Computed values

Within r2SCAN+rVV10, the (100) surface of CdSnZn2Te4 (I-4) (13.0 Å film) (remark: doubtful: the cells may differ in a second way, such as a distortion that only some of them made, so their differences needn't come from the stated change) is found to have a surface energy per unit area of 0.47 J m⁻².
A La substitutional on Y in YNiGe (Pnma, #62) (1 out of 8) was studied in DFT (r2SCAN), where its length of lattice vector a equals 7.009 Å, its lattice parameter b equals 4.235 Å, its c equals 7.258 Å, its mean distance between the dopant and its 16 nearest neighbours equals 3.223 Å and its volume change per atom equals 1.842 %.
Bi substituting for Hf in Ba3Hf2ZrO9 (P-3m1) (1 in 6) was studied in PBE0 (remark: doubtful), where its calculated largest gap near EF equals 2.038 eV.
The (110) surface of Hf2Au3Cu (P4mm) (7.4 Å film) was studied in DFT (PBEsol), where its surface energy per unit area equals 1.41 J m⁻².
Within HSE12, a film, in (111) orientation, of Fr2PtI6 (about 13 Å thick, orientation given in the ordered crystal's axes, with cesium in place of the outermost francium) is found to have a calculated direct gap Eg,dir of 1.859 eV.
Within DFT (r2SCAN), TiNi3Zn2 (P-3m1, #164) is found to have an average DOS within approximately ±0.4 eV of the Fermi level of 0.664 states/eV per atom.
The (010) surface of Pd5Se (C2/m) (10.8 Å film) was studied in DFT (PBEsol), where its average DOS within approximately ±0.2 eV of the Fermi level equals 0.873 states/eV per atom.
Within DFT (r2SCAN), a neutral Ag antisite on the Co site in Ru6CoAg (P4/mmm, #123) (32 atoms per supercell, pure elements as reference) is found to have a formation enthalpy of 1.96 eV.
The (10-10) surface of Sc4Rh2AuCu (R-3m) (4.0 Å film) was studied in hybrid DFT (HSE06), where its calculated bandgap equals 0.00 eV.
Within DFT (PBEsol), LaAgZn2(001) (Pnma, #62) (slab thickness = 10.2 Å) is found to have an average DOS within approximately ±0.2 eV of the Fermi level of 0.792 states/eV per atom.
Within r2SCAN+rVV10, a neutral Rh antisite on the Ni site (next to 4 Nb, 2 Ni and 6 Rh) in Nb2Rh3Ni3 (Pmmm, #47) (32 atoms per supercell, pure elements as reference) is found to have a formation enthalpy of -0.24 eV.
Within hybrid DFT (HSE06), SrNi2P2(100) (I4/mmm, #139) (slab thickness = 3.9 Å) is found to have a calculated direct gap Eg,dir of 0.889 eV.
Within hybrid DFT (HSE06), hexagonal LaBr3 (P63/m) is found to have a length of lattice vector a of 8.078 Å, a c of 4.502 Å, a crystal density of 4.943 g/cm³, an avg. NN distance rNN of 3.094 Å and a shortest interatomic contact of 3.094 Å. As measured, it has a = 7.97, c = 4.51 Å (Y(OH)3 type) and a density of 5.057 g/cm³ (298 K).
Within DFT (PBEsol), BaPtNiAl5 (Imm2) is found to have an average DOS within approximately ±0.2 eV of the Fermi level of 0.325 states/eV per atom.
Within DFT (PBEsol), an O substitutional on N in Ti4InGeN2 (P-6m2, #187) (1 out of 8) is found to have a substitution energy E_sub of -0.86 eV.
A neutral Se antisite on the Ga site (next to 1 Ga, 1 S and 2 Se) in a sheet of Ga2SeS (32-atom simulation cell) was studied in DFT (r2SCAN) (remark: doubtful), where its CBM depth below vacuum equals 5.08 eV.
Within DFT (r2SCAN), a neutral vacant Ag site in HfPd2Ag (P4/mmm, #123) (32 atoms per supercell, pure elements as reference) is found to have a formation enthalpy of 1.02 eV.
Within hybrid DFT (HSE06), zircon-type scandium orthovanadate(110) (slab thickness = 7.2 Å) is found to have a calculated direct gap Eg,dir of 4.032 eV. In experiments on bulk ScVO4 (I41/amd), the optical gap is 3.49 eV (77 K, lowest band of the luminescence excitation spectrum).
Sc3Hf2ZrN6 (C2/m, #12) was studied in DFT (PBEsol), where its volume per atom equals 11.3 A^3/atom.
Cr3GaHfSe8 (R3m, #160) was studied in TM, where its maximum atom-resolved spin moment equals 2.961 μ_B.
Within optPBE-vdW, an Ag substitutional on Ru in RuSn2 (I4/mcm, #140) (1 out of 8) is found to have an average DOS within approximately ±0.4 eV of the Fermi level of 0.539 states/eV per atom.
V3AlN (Cmcm) was studied in DFT (r2SCAN), where its average DOS within approximately ±0.4 eV of the Fermi level equals 0.778 states/eV per atom, its G_Hill equals 78.22 GPa, its Hill Young's modulus EH equals 206.6 GPa, its νH equals 0.321, its polycrystalline longitudinal sound velocity equals 7.407 km/s and its transverse sound velocity vt of the polycrystalline aggregate equals 3.806 km/s.
Hf3Nb3CoSb2 (P-62m) was studied in MACE-MPA-0 (machine-learned potential), where its bulk modulus B equals 166 GPa.
Ca2LaAu2 (P4/mbm, #127) was studied in hybrid DFT (HSE06) (remark: doubtful), where its average DOS within approximately ±0.2 eV of the Fermi level equals 0.494 states/eV per atom.
Within SOGGA, a neutral Au antisite on the Cu site (next to 12 Cu) in AuCu7 (Fm-3m, #225) (32-atom simulation cell) (remark: doubtful) is found to have an average DOS within approximately ±0.4 eV of the Fermi level of 0.310 states/eV per atom.
A Ge substitutional on In in Cu17In2 (R-3m, #166) (1 out of 4) was studied in PET-OMat-S (machine-learned potential), where its substitution energy E_sub equals 0.86 eV.
An Al substitutional on Sb in SnSb3 (R-3m, #166) (1 out of 24) was studied in DFT (r2SCAN), where its average DOS within approximately ±0.4 eV of the Fermi level equals 0.339 states/eV per atom.
dinickel germanide (P6_3/mmc, #194) was studied in hybrid DFT (HSE06) (remark: doubtful: the cells may be in different spin or electronic states, so their differences needn't come from the stated change), where its average DOS within approximately ±0.4 eV of the Fermi level equals 0.387 states/eV per atom.
Cl substituting for C in V2AlC MAX phase (P63/mmc) (1 in 8) was studied in DFT (LDA) (remark: doubtful: it includes the strain energy of another functional's geometry), where its substitution energy E_sub equals 2.71 eV.
L12 FePd3 was studied in PET-OMat-S (machine-learned potential), where its volume per atom equals 14.7 A^3/atom.
Within vdW-DF3-opt2, CrB-type yttrium monosilicide is found to have an average DOS within approximately ±0.4 eV of the Fermi level of 0.541 states/eV per atom.
A neutral Zr antisite on the Hf site in Hf2ZrS4Se2 (P-3m1, #164) (36-atom simulation cell) was studied in r2SCAN+D3(BJ), where its mean radial displacement of the defect's first coordination shell (positive outward) equals 0.022 Å and its greatest distance moved by any host atom equals 0.023 Å.